Sn5Si3C2 (R3m) by hybrid DFT (HSE06) => atomic volume 20.2 A^3/atom
CdCoNiPb (F-43m) by DFT (PBEsol) => atomic volume 15.5 A^3/atom
LaAuSn (P63mc) by OFR2 => atomic volume 25.5 A^3/atom
CaAu2SiSTe3 (Cm) by DFT (PBEsol) => atomic volume 27.5 A^3/atom
φ-AgIn2 by hybrid DFT (HSE06) => atomic volume 22.7 A^3/atom; vs measured: volume 22.17 Å³/atom (diffraction)
In4AlGaN6 (Pm), +1% uniaxial strain along [100] by GFN1-xTB (tight binding) => atomic volume 15.6 A^3/atom
MoCo3Al2 (P4/mmm) by DFT (PBEsol) => atomic volume 11.6 A^3/atom
SrCd2H6 (P-31m) by DFT (PBEsol) => atomic volume 13.7 A^3/atom
Ga4AlP4Sb (Imm2) by r2SCAN-L => atomic volume 21.9 A^3/atom
Sr2Ca2Mg2Sb2AsP (Cm) by MACE-MPA-0 (machine-learned potential) => atomic volume 28.7 A^3/atom
InAlPSb (P3m1) by PET-OMat-S (machine-learned potential) => atomic volume 28.2 A^3/atom
CaCuAsN (P4/nmm) by DFT (r2SCAN) => atomic volume 15.7 A^3/atom
Ti3MoCuNi (I4/mmm) by PET-OMat-S (machine-learned potential) => atomic volume 14.7 A^3/atom
HfNiP (P-6m2) by hybrid DFT (HSE06) => atomic volume 14.3 A^3/atom
zinc-blende ZnO by HISS => atomic volume 11.7 A^3/atom; vs measured: ZnO (P63mc): volume 11.90 Å³/atom (293 K, diffraction)
Nb2AuC (R-3m) by hybrid DFT (HSE06) => atomic volume 14.9 A^3/atom
BAl2N3 (Cc), -2% biaxial strain in the (100) plane by DFT (PBEsol) => atomic volume 8.5 A^3/atom
CdSnZn2Te4 (I-4), +0.75% uniaxial strain along [001] by hybrid DFT (HSE06) => atomic volume 34.5 A^3/atom
GaSeI (C2/m) by HSE06+D3(BJ) => atomic volume 29.8 A^3/atom
Ge5S4Te (C2/m) by hybrid DFT (HSE06) => atomic volume 21.4 A^3/atom
antiperovskite Ca3SnO by DFT (PBEsol) => atomic volume 21.8 A^3/atom; vs measured: volume 22.59 Å³/atom (diffraction)
MgNaN (Ama2) by DFT (PBEsol) => atomic volume 17.0 A^3/atom
TiMo2GaC2 (P63/mmc) by DFT-LDA => atomic volume 11.6 A^3/atom
Ag2AuTlTiSe4 (P-42m) by MACE-MPA-0 (machine-learned potential) => atomic volume 29.5 A^3/atom
Au3NbSe2STe (Cm) by MS1 => atomic volume 27.2 A^3/atom
BaCa2LaNi (P4/mmm) by MACE-MPA-0 (machine-learned potential) => atomic volume 37.1 A^3/atom
Sc2Pd2HgAu (Amm2) by HSE12s => atomic volume 18.1 A^3/atom
β-SrCN2 by DFT (PBEsol) => atomic volume 16.8 A^3/atom; vs measured: volume 17.12 Å³/atom (293 K, diffraction)
HfZr2Se3Te3 (Cm) by rVV10 => atomic volume 29.0 A^3/atom
Au2In2BiSb (P-4m2), +2% biaxial strain in the (001) plane by hybrid DFT (HSE06) => atomic volume 26.1 A^3/atom
K2Pt3Se4 (Fmmm) by DFT (PBEsol) => atomic volume 25.6 A^3/atom
MgBeZnSe3 (P3m1) by PBEsol+D3(BJ) => atomic volume 21.0 A^3/atom